crystal, space group, system, functional, remark, result, measured
InC6, P6/mmm, -, PBE, -, energy of formation 0.0 eV/atom, -
Mn2CoNi, No. 47, under biaxial strain of -1.5% in the (001) plane, PBEsol, -, lattice constant a 2.416 Å; lattice constant b 3.459 Å; lattice constant c 4.955 Å; density 9.124 g/cm³; mean distance to the nearest neighbour 2.416 Å; shortest distance from Ni to its first shell of neighbours 2.416 Å, -
RuCo2IrSi8, No. 160, -, PET-OMat-S (machine-learned potential), -, shear modulus (Hill average) 49.15 GPa; Young's modulus (Hill average) 133.3 GPa; elastic constant C11 208.4 GPa; elastic constant C12 106.5 GPa; elastic constant C13 132.0 GPa; elastic constant C33 238.8 GPa, -
Ba3Ti2SnO9, No. 25, +1.6% strain applied along the [100] axis, PBE, -, lattice constant a 4.142 Å; lattice constant b 12.11 Å; lattice constant c 4.177 Å; density 6.106 g/cm³; mean distance to the nearest neighbour 2.139 Å; shortest distance from Sn to its first shell of neighbours 2.071 Å, -
Ag6Cu6Sn3Sb, Pmm2, -4.5% biaxial strain in the (001) plane, PBEsol, -, volume 16 Å³/atom, -
TaOTe, No. 65, -, HSE06, -, calculated band gap 0.0 eV, -
MgHfHg6, No. 187, -0.75% strain applied along the [0001] axis, PBE, -, "density of states within about 0.2 eV of the Fermi level 0.501 states/eV per atom; energy relative to the unstrained cell 0.162 meV/atom; uniaxial stress, positive in tension -0.296 GPa", -
fluorite MgF2, No. 225, -, r2SCAN, -, volume 10 Å³/atom, MgF2 (P42/mnm): volume 10.73 Å³/atom (diffraction)
HfWO4, Pc, -, PET-OMat-S (machine-learned potential), without LO-TO splitting, top optical phonon 755 cm-1, -
CaPbF4, No. 166, under biaxial strain of +2% in the (0001) plane, r2SCAN+rVV10, -, calculated band gap 5.0 eV, -
wurtzite CdO, No. 186, -, PBEsol, -, lowest optical phonon at the zone centre (negative if imaginary) 55.02 cm⁻¹, -
NaLiNbSe2, No. 156, -, PBE, -, lattice constant a 3.573 Å; lattice constant c 10.07 Å; density 4.190 g/cm³; mean distance to the nearest neighbour 2.688 Å, -
CdCrO2, No. 11, -, PBE, -, volume 15 Å³/atom, -
ZnHgTe2, R3m, -, PBE, without LO-TO splitting, top optical phonon 164 cm-1, -
W4SeTe7, No. 156, -, PBEsol, doubtful, mean electron mass 0.46 m_e, -
Hf3ZrO8, No. 65, 10 GPa, r2SCAN, -, volume 10 Å³/atom, -
Bi3Sb, No. 160, "+1.5% equibiaxial strain in (0001), other strain components zero", PBEsol, without LO-TO splitting, top optical phonon 125 cm-1, -
IrPt2Ni2Si4, No. 156, -, MACE-MPA-0 (machine-learned potential), without LO-TO splitting, top optical phonon 378 cm-1, -
SiGe7, No. 215, "+1.6% equibiaxial strain in (111), other strain components zero", GFN1-xTB (tight binding), -, lowest optical phonon at the zone centre (negative if imaginary) 66.50 cm⁻¹, -
wurtzite GaAs, P63mc, "+3% biaxial strain in the (0001) plane, other dimensions held", PBE, -, mean distance to the nearest neighbour 2.521 Å; shortest distance from Ga to its first shell of neighbours 2.521 Å; longest distance from Ga to its first shell of neighbours 2.544 Å, -
Ta8Nb2C5, No. 12, -, PBEsol, "doubtful: the average over energy may be far from the value at the Fermi level itself, and can even change the other way", density of states within about 0.4 eV of the Fermi level 0.324 states/eV per atom, -
rock-salt ZrC, -, under biaxial strain of +1.6% in the (110) plane, rSCAN, -, density of states within about 0.2 eV of the Fermi level 0.136 states/eV per atom, -
MnIr3, No. 63, "+2% equibiaxial strain in (001), other strain components zero", PBEsol, -, net moment 0.0 μB/atom, -
Cd2Zn6S7Se, No. 156, under biaxial strain of +1.6% in the (0001) plane, HSE06@PBE, -, calculated smallest direct gap 2.427 eV, -
ZrSiC2, No. 160, -, PET-OMat-S (machine-learned potential), -, bulk modulus 153 GPa, -
Sn2PtS5Se, Cm, "+3% biaxial strain in the (100) plane, other dimensions held", HSE06@PBE, -, calculated band gap 1.5 eV, -
NaYZn6P5, No. 107, -, SevenNet-0 (machine-learned potential), without LO-TO splitting, top optical phonon 315 cm-1, -
Ba3Rh2CrO9, P63/mmc, -, r2SCAN, -, largest spin moment on one atom 2.440 μB, -
ZrSn4S8Se2, P3m1, -, HSE06@PBE, -, calculated smallest direct gap 1.895 eV, -
Sb2Se3, -, free-standing 2D crystal, r2SCAN, -, electron affinity 4.9 eV, -
ThCr2Si2-type SrPd2Sb2, -, under biaxial strain of -0.75% in the (001) plane, PBEsol, -, calculated band gap 0.0 eV, "unstrained SrPd2Sb2 (ThCr2Si2 type, I4/mmm): band gap 0 eV (a metal, no gap)"
PbTaO3, Pm-3m, at 20 GPa, PBE, -, volume 12 Å³/atom, -